Calculated properties

* (11-20)-oriented AuScSi surface [P-6m2], 4.2-Å-thick slab: PET-OMAD-S (machine-learned potential) surface energy 1.55 J/m2
* TiSSe [P3m1], freestanding sheet, 1L nanosheet: LDA density of states within about 0.2 eV of the Fermi level 0.275 states/eV per atom
* Zn2Cd2SSe3 [Pm]: PBEsol volume 24.4 Å³/atom
* TiSe [Pnma], (001) surface, 12.5 Å film: PET-OMAD-S (machine-learned potential) surface energy 1.06 J/m2
* Zn4Mg3O7 [R3m], neutral magnesium vacancy defect (VMg) (site 2 of 3), supercell of 42 atoms: PBE (remark: doubtful: the moment doesn't fit the electron count, so bands are partly filled on this k-mesh) net spin moment of the cell 1.809 μB, largest spin moment on one atom 0.368 μB
* HgCd5Se5Te [P3m1], neutral antisite tellurium on the selenium sublattice (TeSe) (site 5 of 5), 36-atom cell, chemical potentials of the pure elements: LDA (remark: doubtful: it includes the strain energy of another functional's geometry) defect formation energy 0.42 eV
* Al2GaEuAs [P3m1]: r2SCAN (remark: doubtful) density of states within about 0.4 eV of the Fermi level 0.589 states/eV per atom, spin polarisation near the Fermi level 66.06 %
* Zr3O [P6322]: PBE density of states within about 0.4 eV of the Fermi level 0.704 states/eV per atom
* (1 0 0)-oriented TiWSi2 surface [Imm2], 7.7-Å-thick slab: MACE-MPA-0 (machine-learned potential) surface energy 2.13 J/m2
* WIrO4 [I41md], neutral Ir vacancy, 24-atom cell: PBEsol density of states within about 0.4 eV of the Fermi level 0.293 states/eV per atom
* GeBiSbSe4 [R3m], freestanding sheet, 1L nanosheet: rev-vdW-DF2 energy of formation -0.24 eV/atom
* GaIn5Se6 [Cm], freestanding sheet, 2L: r²SCAN+D3(BJ) computed smallest direct gap 1.536 eV
* brookite TiO2 [Pbca]: Buckingham (force field) volume 10.6 Å³/atom; vs measured: volume 10.72 Å³/atom (diffraction)
* In5AsSb4 [I-4m2], Ti substituting for In (site 3 of 3), 10% Ti: PBE lattice constant a 4.607 Å, lattice constant c 32.70 Å, mean distance from the doped site to its 4 nearest neighbours 2.719 Å, change in volume per atom -1.167 %
* (0 0 1)-oriented α-cristobalite-like CO2 surface, 16.9-Å-thick slab: B3LYP ionization energy 10.71 eV
* MgSc4CdAl2 [R-3m], neutral Sc-on-Al antisite, 32-atom cell: r2SCAN density of states within about 0.4 eV of the Fermi level 0.815 states/eV per atom
* ZnCdS2 [P-4m2], gallium on the cadmium site (GaCd), 1 of 8 replaced: PBEsol substitution energy 0.92 eV
* Co3CrSi4 [R3], neutral cobalt vacancy defect (VCo), supercell of 32 atoms: r2SCAN density of states within about 0.4 eV of the Fermi level 0.455 states/eV per atom, spin polarisation near the Fermi level -27.54 %, largest spin moment on one atom 1.720 μB
* SnSi3O8 [C2], germanium on the silicon site (GeSi) (site 2 of 2), 1 of 6 replaced: SevenNet-0+D3(BJ) (machine-learned potential) substitution energy 3.60 eV
* (11-20)-oriented CuNi surface [P-6m2], 4.9-Å-thick slab: PBEsol work function 4.58 eV
* (1 0 0)-oriented WTiTe8 surface [P422], 19.3-Å-thick slab: PBEsol work function 4.73 eV
* AlIn3As4 [R3m], neutral antisite arsenic on the indium sublattice (AsIn) (site 3 of 3), 32-atom cell, chemical potentials of the pure elements: PET-OMAD-S (machine-learned potential) defect formation energy 1.52 eV
* PtPd5Ge3 [Amm2]: MACE-MPA-0 (machine-learned potential) shear modulus (Hill average) 43.12 GPa, Young's modulus (Hill average) 118.7 GPa
* CuSe2 [Pa-3], neutral Se-on-Cu antisite, 24-atom cell, Se-rich: PBEsol defect formation energy 0.89 eV
* TiZrTe4 [P2/m], hafnium on the titanium site (HfTi), 1 of 4 replaced: LDA density of states within about 0.4 eV of the Fermi level 0.416 states/eV per atom
* HfTiSi2 [P21/m], (110) surface, 6.0 Å film: PW91 density of states within about 0.2 eV of the Fermi level 0.761 states/eV per atom
* GaCr2Nb [Ama2]: PET-OMat-S (machine-learned potential) shear modulus (Hill average) 66.76 GPa, Young's modulus (Hill average) 174.1 GPa, highest zone-centre vibration of the computed cell 284.3 cm⁻¹, energy of mixing from Cr3Ga and Nb3Ga in the Pm-3n structure 61.90 meV/atom
* Al3PAsSb [P3m1], Se substituting for P, 1 in 4: LDA (remark: doubtful) net spin moment of the cell 0.239 μB, largest spin moment on one atom 0.006 μB
* (1 1 1)-oriented β-PbF2 surface, 3.4-Å-thick slab: LDA ionization energy 7.08 eV
* Zr3Hf [P-6m2], neutral zirconium vacancy defect (VZr) (next to 12 Zr), Zr-rich case, periodic cell with 36 atoms: PBEsol defect formation energy 2.11 eV
* HfZrH4 [C2/m]: PBEsol density of states within about 0.2 eV of the Fermi level 0.198 states/eV per atom
* Pd4TeSe7 [R3]: r2SCAN energy of formation -0.28 eV/atom